With HSE06, we obtain for trigonal Cs2Mg2(SO4)3 (P3) a computed least direct gap of 6.05 eV.
With HSE06, we obtain for monoclinic RaPTe3 (P21/c) a computed least direct gap of 1.89 eV.
Calculations on monoclinic Al3BO6 (P21) with r2SCAN yield a computed least direct gap of 6.71 eV.
Calculations on PbSnO2 (Pmma) with HSE06 yield a computed least direct gap of 0.89 eV.
Calculations on γ-CuI with HSE06 yield a computed least direct gap of 2.67 eV. Measurements on it find a band gap of 2.95 eV.
With HSE06, we obtain for chalcopyrite BeSnAs2 a computed least direct gap of 1.51 eV.
Calculations on monoclinic UTiO5 (C2/c) with HSE06 yield a computed least direct gap of 3.55 eV.
Calculations on rhombohedral AcGaO3 (R-3c) with r2SCAN yield a computed least direct gap of 3.97 eV.